We ran HSEsol on CoCuPt8 (space group Cmmm) (remark: doubtful) and found that its volume is 14 Å³/atom.

When Mo4AsP7 (space group P3m1) is calculated with r²SCAN, the energy of formation is -0.5 eV/atom.

When Cs2K2ZnBiP (space group R3m) is calculated with SevenNet-0 (machine-learned potential), the transverse speed of sound in a polycrystal is 1.258 km/s and the elastic Debye temperature is 115.9 K.

We ran DFT-LDA on Ti3VCN3 (space group Pmm2) (remark: doubtful: it includes the strain energy of another functional's geometry) and found that its energy of formation is -1.9 eV/atom.

We ran r²SCAN on Ag5BrI4 (space group I4/mmm) ((110) in-plane biaxial strain of -2%) and found that its strain normal to the (110) plane is 2.214 %.

When Pb3Sn3SeS5 (space group Cm) ((100) in-plane biaxial strain of -1.5%) is calculated with MACE-MPA-0 (machine-learned potential), the volume is 27 Å³/atom.

When RuNiCu (space group P3m1) is calculated with PBEsol+DMFT, the largest lasting moment of a d shell in the paramagnet is 0.196 μB, the largest instantaneous moment of a d shell is 1.563 μB and the mass enhancement of the quasiparticles is 1.465.

We ran DFT-LDA on In2SSe2 (space group Imm2) (remark: doubtful: it includes the strain energy of another functional's geometry) and found that its energy of formation is -0.5 eV/atom.

When ScZrCo2 (space group Cmmm) is calculated with PET-OMat-S (machine-learned potential), the highest zone-centre vibration of the computed cell is 273.4 cm⁻¹.

When TiPtS2Se2 (space group P-3m1) (at 6 GPa) is calculated with HSE06+D3(BJ) (remark: without LO-TO splitting), the top optical phonon is 382 cm-1.

We ran r²SCAN on strontium telluride (space group P63/mmc) and found that its lattice constant a is 4.665 Å, its lattice constant c is 8.114 Å, its density is 4.673 g/cm³, its mean distance to the nearest neighbour is 3.372 Å, its shortest distance from Te to its first shell of neighbours is 3.372 Å and its longest distance from Te to its first shell of neighbours is 3.372 Å. Experiment gives SrTe (rock-salt, Fm-3m) a density of 4.83 g/cm³.

We ran HSE on BaRh2As2 (space group I4/mmm) (on the lattice of BaRh2P2) and found that its density of states within about 0.2 eV of the Fermi level is 0.384 states/eV per atom.

When magnesium boron nitride (space group P4/mmm) is calculated with vdW-DF-cx, the volume is 11 Å³/atom. In experiments on Mg3BN3 (P63/mmc), the volume is 12.46 Å³/atom (diffraction).

We ran AM05+U on CuZnHgBSe4 (space group I-4) and found that its hole mass (harmonic mean over directions) is 0.315 m_e.

When CsSrTlI6 (space group P312) is calculated with M05, the computed smallest direct gap is 2.914 eV.

We ran GGA-PBEsol on CaPd2GeAs (space group Fmm2) and found that its computed band gap is 0.0 eV.

We ran r²SCAN on InGaP2 (space group P3m1) (pressurized to 1.5 GPa) and found that its lattice constant a is 3.973 Å, its lattice constant c is 6.584 Å, its density is 4.547 g/cm³, its mean distance to the nearest neighbour is 2.398 Å, its shortest distance from Ga to its first shell of neighbours is 2.348 Å and its longest distance from Ga to its first shell of neighbours is 2.409 Å.

When SrPdAg4 (space group P-6m2) is calculated with GGA-PBEsol, the elastic constant C33 is 168.8 GPa, the elastic constant C44 is 35.53 GPa, the Poisson's ratio (Hill average) is 0.314, the longitudinal speed of sound in a polycrystal is 4.005 km/s, the transverse speed of sound in a polycrystal is 2.084 km/s and the elastic Debye temperature is 255.2 K.

We ran EAM (force field) on TaPtAl (space group F-43m) and found that its volume is 19 Å³/atom.

When CaMgAgAlS4 (space group I-4) is calculated with PET-OMAD-S+D3(BJ) (machine-learned potential), the volume is 23 Å³/atom.

We ran LDA+SOC on Ca2PdSe (space group R-3m) (remark: doubtful) and found that its hole mass (harmonic mean over directions) is 0.140 m_e.

When CaMgAgLa (space group F-43m) is calculated with SOGGA (remark: without LO-TO splitting), the top optical phonon is 215 cm-1.

When rock-salt ScS (space group Fm-3m) is calculated with mBEEF, the volume is 18 Å³/atom. When it is measured, the volume is 17.23 Å³/atom (diffraction).

When Ca3PBr3 (space group Pm-3m) is calculated with r2SCAN+D3(BJ)-ATM (remark: without LO-TO splitting), the top optical phonon is 234 cm-1.